{"formula": "Ni", "sg": "Fm-3m", "xc": "EAM (force field)", "volume [Å³/atom]": 11, "experiment": "volume 10.94 Å³/atom (diffraction)"}
{"formula": "Cu₂TlTe₂", "sg": "I4/mmm, tetragonal", "xc": "MACE-MPA-0 (machine-learned potential)", "energy of formation [eV/atom]": -0.2, "experiment": "formation enthalpy -92 kJ/mol (298 K, EMF)"}
{"formula": "tetragonal ZrO₂ (100)", "case": "film thickness 5.4 Å", "xc": "HSE06@PBE", "theoretical band gap [eV]": 4.4, "experiment": "bulk ZrO2 (tetragonal, P42/nmc): band gap 5.8 eV"}
{"formula": "β-Ga₂O₃ (100)", "case": "film thickness 17.9 Å", "xc": "GLLB-SC", "theoretical smallest direct gap [eV]": 4.575, "experiment": "bulk Ga2O3 (β, C2/m): smallest direct gap 4.9 eV (ARPES)"}
{"formula": "MgZnO₂ (110)", "sg": "P4/mmm, tetragonal", "case": "film thickness 6.4 Å", "xc": "PBE+D3", "electron affinity [eV]": 3.0}
{"formula": "WIr", "case": "(100) film, ~11 Å thick, outermost Ir replaced by Rh", "xc": "r²SCAN", "work function [eV]": 4.9}
{"formula": "CuO", "sg": "P6₃mc, hexagonal", "case": "B dopant on a Cu site (site 3 of 3), 1 out of 18", "xc": "r²SCAN", "density of states within about 0.4 eV of the Fermi level [states/eV per atom]": 0.563, "spin polarisation near the Fermi level [%]": -69.29, "net spin moment of the cell [μB]": 15.85, "largest spin moment on one atom [μB]": 0.655}
{"formula": "HfSn2S6", "case": "sheet", "xc": "HSE06@PBE", "theoretical band gap [eV]": 2.0}
{"formula": "In₃GaS₄", "sg": "Pm, monoclinic", "xc": "PET-OMat-S+D3(BJ) (machine-learned potential)", "shear modulus (Hill average) [GPa]": 18.02, "Young's modulus (Hill average) [GPa]": 45.60, "highest zone-centre vibration of the computed cell [cm⁻¹]": 322.2}
{"formula": "Si₄Ge₃C", "sg": "P-43m, cubic", "xc": "PBEsol", "bulk modulus [GPa]": 100}
{"formula": "Be₄SeS₃", "sg": "P-43m, cubic", "xc": "BLYP", "theoretical band gap [eV]": 3.0}
{"formula": "Cs₂ZrF₆ (10-10)", "sg": "P-3m1, trigonal", "case": "film thickness 21.4 Å", "xc": "LDA", "electron affinity [eV]": 0.7}
{"formula": "Li₂Mg₃As₂S", "sg": "P4/mmm, tetragonal", "xc": "RPBE", "density of states within about 0.4 eV of the Fermi level [states/eV per atom]": 0.180}
{"formula": "Si3GeCSn", "sg": "P1", "xc": "r²SCAN", "remark": "doubtful: it includes the strain energy of another functional's geometry", "energy of formation [eV/atom]": 0.2}
{"formula": "LiBeAs", "sg": "P4/nmm", "case": "(100) surface, 7.5 Å film", "xc": "HSE06@PBE", "ionization energy [eV]": 4.5}
{"formula": "baddeleyite-type HfO₂", "xc": "PBEsol", "theoretical widest gap near the Fermi level [eV]": 3.917, "theoretical gap between filled and empty levels [eV]": 3.917, "experiment": "band gap 6.0 eV (monoclinic, approximate)"}
{"formula": "Cd₂Zn₄S₃TeSe₂", "sg": "Cm, monoclinic", "xc": "Stillinger-Weber (force field)", "transverse speed of sound in a polycrystal [km/s]": 2.567, "elastic Debye temperature [K]": 297.0}
{"formula": "BP", "sg": "P3m1, trigonal", "case": "C dopant on a P site (site 1 of 2), 1 out of 18", "xc": "rev-vdW-DF2", "lattice constant a [Å]": 3.183, "lattice constant c [Å]": 7.065, "mean distance from the doped site to its 3 nearest neighbours [Å]": 1.572, "change in volume per atom [%]": -2.748}
{"formula": "Zr3TiN4", "sg": "R-3m", "case": "Hf substituting for Zr (site 2 of 2), 1 in 12", "xc": "vdW-DF-cx", "density of states within about 0.4 eV of the Fermi level [states/eV per atom]": 0.350}
{"formula": "Mg₂PtAg", "sg": "P4/mmm, tetragonal", "xc": "PBEsol", "energy of formation [eV/atom]": -0.5}
{"formula": "Ba₂TiTaO₆", "sg": "P4/mmm, tetragonal", "xc": "BLYP", "density of states within about 0.4 eV of the Fermi level [states/eV per atom]": 0.216}
{"formula": "CoPd2Ni2", "sg": "I4mm", "case": "(110) surface, 3.7 Å film", "xc": "PBEsol", "mean distance to the nearest neighbour [Å]": 2.386, "distance between the film's outermost nuclei [Å]": 2.009, "shortest distance between two atoms [Å]": 2.270}
{"formula": "D023 TiAl₃", "sg": "I4/mmm, tetragonal", "xc": "PBE", "volume [Å³/atom]": 16}
{"formula": "chalcopyrite CuInSe2", "sg": "I-42d", "case": "(110) surface, 8.2 Å film", "xc": "HSE06", "theoretical band gap [eV]": 1.6, "experiment": "bulk CuInSe2 (chalcopyrite, I-42d): band gap 1.0 eV (direct)"}